Computed values

| Compound | Symmetry | Functional | Calculated band gap [eV] | experiment |
|---|---|---|---|---|
| AlIn2PS3 | #8 | r2SCAN+rVV10 | 1.30 | - |
| chalcopyrite copper gallium sulfide | #122 | HSE | 2.20 | band gap 2.43 eV (chalcopyrite, 300 K) |
| GaInZn2O5 | #194 | HSE | 3.06 | band gap 3.16 eV (powder, diffuse reflectance) |
| ZnHg2S3 | #36 | HSE | 1.26 | - |
| AlNi4 | #87 | r²SCAN | 0.00 | - |
| Ga2PbBr4 | #65 | r2SCAN+rVV10 | 1.43 | - |
| CaSrSi | #62 | HSE | 0.83 | - |
| monoclinic sodium antimony disulfide | - | HSE | 1.40 | optical gap 1.73 eV (at room temperature, by diffuse reflectance, on a powder) |
| K2Si4O9 | P63/m | r²SCAN | 5.57 | - |
| NaLaNb2O7 | I-4m2 | r²SCAN | 2.07 | - |
| Ge2Te3 | #12 | r2SCAN+rVV10 | 0.76 | - |
| Zn2Ir3Si | #164 | r²SCAN | 0.00 | - |
| GdLa2O3 | #164 | HSE | 0.00 | - |
| LiSi3P3 | #55 | HSE | 2.21 | - |
| Sb2AsS2 | #12 | HSE | 0.65 | - |
| Cs2MoS4 (cesium tetrathiomolybdate) | #62 | HSE | 2.55 | - |
| SnRhTa | #216 | evGW0 | 1.37 | - |
| β-molybdenum disilicide | - | HSE | 0.54 | - |
| SnIn2ZnP4 | #82 | DD-RSH-CAM with spin-orbit coupling | 1.53 | - |
| BaCu2Te2 | Pnma | HSE06+D3 | 1.15 | - |
| RhBO3 | #167 | HSE | 3.14 | - |
| Co2Sr3O6 | #12 | HSE | 2.52 | - |
| CdInPS | R3m | r²SCAN | 1.14 | - |
| Ruddlesden–Popper Ti3Sr4O10 | - | DD-r2SCANH with spin-orbit coupling | 3.93 | Ti3Sr4O10 (I4/mmm): band gap 3.39 eV (film, 49.3 nm, in the basal plane, ellipsometry and reflectivity) |
| ordered Hg0.5Cd0.5Te0.5Se0.5 | #160 | r2SCAN+rVV10 | 0.00 | - |
| Cu2BeGeS4 | I-4 | HSE | 2.20 | - |
| Cd3(BO3)2 (cadmium orthoborate) | #58 | HSE | 3.23 | - |
| Bi(SO4)F | C2/m | HSE | 5.67 | - |
| P4O7Se | #14 | HSE06+D3 | 4.88 | - |
| Mg3Se2S | #9 | HSE | 3.81 | - |
| MgAl2GeN4 | I-42m | DD-r2SCANH with spin-orbit coupling | 5.58 | - |
| Zr2Nb2C3 | C2/m | r²SCAN | 0.00 | - |